Computed values

Li2PdSb (F-43m), on the lattice of Li2PdAl | r²SCAN | DOS within ~0.2 eV of EF 0.263 states/eV per atom | mean Fermi velocity ⟨vF⟩ 9.062 10⁵ m/s
CaC2-type BaO2 | WC | harmonic average of the effective mass of holes over crystal directions 2.772 m_e
zinc-blende CdSe (F-43m) | GW (G0W0 from PBE) | calculated bandgap energy 1.27 eV [expt.: band gap = 1.7 eV (sphalerite, 300 K, direct)]
tetragonal PbTiO3, -1% (001) biaxial strain | SevenNet-l3i5+D3(BJ) (machine-learned potential) | atomic volume 13.2 Å^3/atom [expt.: unstrained PbTiO3 (P4mm): volume = 12.63 Å³/atom (diffraction)]